Task: estimate the r²SCAN result for the (110) surface of In3BO6 [Pnma].
Answer: surface energy γ 1.2 J m⁻²

Task: estimate the r2SCAN+U result for BiFe(BO3)2 [R-3].
Answer: density 5.85 g/cm3 and E_hull (compound itself excluded from the hull) 11 meV/atom

Q: What does r2SCANh give for MgPdTeO6 [P312]?
A: The atomic volume is 11 Å3/atom.

Q: What does HSE give for Ta2O5 (tantalum(V) oxide) [C2/m]?
A: The calculated smallest direct gap is 4.63 eV.
Measurements on Ta2O5 (Amm2) find a band gap of 4.0 eV (powder, diffuse reflectance).